With r2SCAN, we obtain for monoclinic CuSc₂Si₂ (C2/m, No. 12) a resistivity times mean free path along worst axis of 29.2 ×10⁻¹⁶ Ω m² and a spin polarisation of current of 18 %.
Calculations on trigonal Ga₃Ni₂ (P-3m1, No. 164) with r2SCAN yield a volume of 14 Å³ per atom. When it is measured, the volume is 13.89 Å³/atom (diffraction).
Calculations on orthorhombic NpLa₂CaN₄ (Fmm2, No. 42) with r2SCAN yield an energy of formation of -1.5 eV per atom.
Calculations on tetragonal Ir₄Sr₁₁O₂₄ (I4₁/a, No. 88) with r2SCAN yield a net moment of 0.1 μB per atom.